First-principles data

Q: What does MS2 give for C₃MoN₃Nb₅ (P3m1, #156)?
A: The N(E) within ~0.4 eV of EF is 0.424 states/eV per atom.

Q: What does PET-OMAD-S (machine-learned potential) give for Si₄TaTi₃ (Pmmm, #47) (+1.6% (001) biaxial strain, out-of-plane dimension fixed)?
A: The strain energy per atom is 6.799 meV atom⁻¹ and the average in-plane normal stress (+ tensile, − compressive) is 4.585 GPa.

Task: estimate the PET-MAD-S 1.6 (machine-learned potential) result for ordered YIn₁.₅Ga₀.₅P₃ (Pmm2, #25) (under 4 GPa).
Answer: average volume per atom 20.3 Å^3/atom

Q: What does HSE give for ordered Mg₀.₅Cd₀.₅F₂ (Cmmm, #65)?
A: The calculated VBM–CBM gap is 6.39 eV.

Q: What does GGA-PBEsol give for ordered Sn₀.₅Ge₀.₂₅Si₀.₂₅O₂ (Cmmm, #65) (-1% biaxial strain parallel to (010))?
A: The frequency of the lowest Γ-point optical mode (negative values denote imaginary frequencies) is 106.5 1/cm, the ε∞ (isotropic average) is 4.241 and the polarization-averaged long-wavelength refractive index is 2.059.

Q: What does HSE06@PBE give for ordered Ta₁.₅Nb₀.₅O₅ (Pm, #6) (uniaxial [001] strain of +0.5%)?
A: The calculated lowest direct band-gap energy E_dir is 4.337 eV.

Task: estimate the LDA result for SnZn₅ (R32, #155).
Answer: average volume per atom 16.2 Å^3/atom

Q: What does Stillinger-Weber (force field) give for ordered Cd₀.₅Zn₀.₅Se₀.₇₅Te₀.₂₅ (Pmm2, #25) (applied [001]–[010] shear of +2.4%)?
A: The strain energy per atom is 1.646 meV atom⁻¹ and the shear stress is 0.823 GPa.

Task: estimate the rev-vdW-DF2 result for AlB3N2P2 (P3m1).
Answer: N(E) within ~0.2 eV of EF 0.243 states/eV per atom

Q: What does WC give for Zr2NbN3 (P-3m1)?
A: The N(E) within ~0.2 eV of EF is 0.356 states/eV per atom.

Task: estimate the GGA-PBE result for FeNi₂O₆Sb (R3, #146) (+2% biaxial strain parallel to (0001)).
Answer: cell parameter a 5.211 Å, lattice constant c 13.55 Å, mass per unit volume 6.111 g/cc, mean nearest-neighbour distance 1.987 Å, shortest bond length from O to its first coordination sphere 1.958 Å and maximum first-shell bond length around oxygen 2.214 Å

Q: What does rev-vdW-DF2 give for ordered Sn₀.₅Ge₀.₅Sb₂Te₄ (R3̄m, #166) (under 1.5 GPa)?
A: The volume change is -3.555 %.

Q: What does PET-MAD-S 1.6 (machine-learned potential) give for LiInSe2 (P3m1)?
A: The Voigt–Reuss–Hill shear modulus is 13.29 GPa, the isotropic Young's modulus in the Voigt–Reuss–Hill (VRH) scheme is 34.84 GPa, the stiffness matrix element C11 is 59.98 GPa, the stiffness matrix element C12 is 28.80 GPa, the stiffness matrix element C13 is 15.02 GPa and the stiffness matrix element C33 is 45.10 GPa.

Q: What does GFN1-xTB (tight binding) give for CSi7 (Amm2) (+1% uniaxial strain along [010])?
A: The N(E) within ~0.2 eV of EF is 0.134 states/eV per atom, the strain energy per atom is 0.863 meV atom⁻¹ and the axial stress under uniaxial loading (tensile positive) is 1.411 GPa.

Q: What does PET-OMat-S (machine-learned potential) give for CoLa₂Ni₇Zn₂ (P6̄m2, #187) (+1% biaxial strain parallel to (0001))?
A: The average volume per atom is 15.0 Å^3/atom.

Task: estimate the LDA result for FeNi (R3̄m, #166).
Answer: N(E) within ~0.4 eV of EF 1.296 states/eV per atom, DOS spin polarization near EF -19.16 % and maximum local spin moment 2.179 μB
Experimentally, FeNi (alloy, Fm-3m) has an ordered moment of 2.6 μB (for Fe, neutron diffuse scattering).

Task: estimate the PET-OMat-S (machine-learned potential) result for Mn₂Se₃ (R3̄, #148).
Answer: K0 62 GPa

Task: estimate the GGA-PBEsol result for ZrTa4C5 (R-3m) (+0.8% uniaxial strain along [0001]).
Answer: N(E) within ~0.2 eV of EF 0.283 states/eV per atom, strain energy per atom 1.005 meV atom⁻¹ and axial stress under uniaxial loading (tensile positive) 3.481 GPa

Task: estimate the HSE result for cubic BaSnO3 (Pm-3m).
Answer: calculated lowest direct band-gap energy E_dir 2.920 eV
Experimentally, BaSnO3 (Pm-3m) has a smallest direct gap of 3.1 eV (cubic perovskite, single crystal, optical transmission).

Task: estimate the r²SCAN result for AgHgNaO₂ (I4mm, #107).
Answer: N(E) within ~0.2 eV of EF 0.091 states/eV per atom

Q: What does PBE0@PBE give for ClRe₃S₄ (P1̄, #2) (-1.5% biaxial strain parallel to (001))?
A: The calculated lowest direct band-gap energy E_dir is 2.542 eV.

Task: estimate the GGA-PBE result for ordered Hf₀.₅Zr₀.₅NbO₄ (Pmm2, #25) (+0.75% biaxial strain parallel to (001)).
Answer: maximum first-shell bond length around niobium 2.051 Å and lattice strain Δd/d0 of the (001) planes -0.392 %

Task: estimate the GFN1-xTB (tight binding) result for MoNbSSe₃ (P3m1, #156) (remark: doubtful: it relaxed to a cell whose proportions differ from the given one's by over 8%).
Answer: average volume per atom 18.2 Å^3/atom

Q: What does rev-vdW-DF2 give for CsCl-type PtSc?
A: The K0 is 147 GPa.

Q: What does WC give for HgNa₄Sb₂ (R3̄m, #166)?
A: The calculated lowest direct band-gap energy E_dir is 0.911 eV.

Q: What does GGA-PBEsol give for Fe₅Ni₃Pt₂ (P4/mmm, #123) (+1% (001) biaxial strain, out-of-plane dimension fixed)?
A: The net spin moment is 1.62 μB/atom.

Q: What does vdW-DF-C09 give for L12 TaIr3 (Pm-3m) (+0.75% biaxial strain in the (001) plane)?
A: The frequency of the lowest Γ-point optical mode (negative values denote imaginary frequencies) is 123.3 1/cm.

Q: What does GGA-PBEsol give for B₃GaN₂P₂ (Amm2, #38) (under 1.5 GPa)?
A: The cell parameter a is 3.057 Å, the cell parameter along the b axis is 6.095 Å, the lattice constant c is 8.798 Å, the mass per unit volume is 3.892 g/cc, the mean nearest-neighbour distance is 1.765 Å and the shortest bond length from N to its first coordination sphere is 1.618 Å.

Q: What does GGA-PBEsol give for CaI₂ (Pnnm, #58) (remark: without LO-TO splitting)?
A: The maximum zone-center phonon frequency (no LO-TO splitting) is 194 1/cm.

Task: estimate the SCAN result for Hf₂PtSi₄V (Pm, #6) (uniaxial [100] strain of -1%).
Answer: N(E) within ~0.2 eV of EF 0.567 states/eV per atom

Task: estimate the GGA-PBEsol result for tetragonal GeO₂ (uniaxial [100] strain of -2%).
Answer: lattice constant c 2.895 Å, mass per unit volume 6.187 g/cc, mean nearest-neighbour distance 1.886 Å, shortest bond length from O to its first coordination sphere 1.886 Å, maximum first-shell bond length around oxygen 1.907 Å and mean lateral strain ε_lat 0.665 %
Experimentally, unstrained GeO2 (P42/mnm) has a = 4.395, c = 2.86 Å (X-ray diffraction). Experimentally, unstrained GeO2 (α, tetragonal, P42/mnm) has a density of 6.239 g/cm³ (293 K).

Q: What does GGA-PBEsol give for AlGaInS₆Sc (R3, #146)?
A: The formation energy from the elements is -1.01 eV/atom.